DFT results

When BaSeS<sub>3</sub> (No. 11) is calculated with PBEsol (remark: doubtful), the ε(0) is 13.8.
When InBi (F-43m) is calculated with PBEsol, the mean atomic volume is 38.0 Å3/atom. Experiment gives InBi (P4/nmm) a volume of 29.88 Å³/atom (diffraction).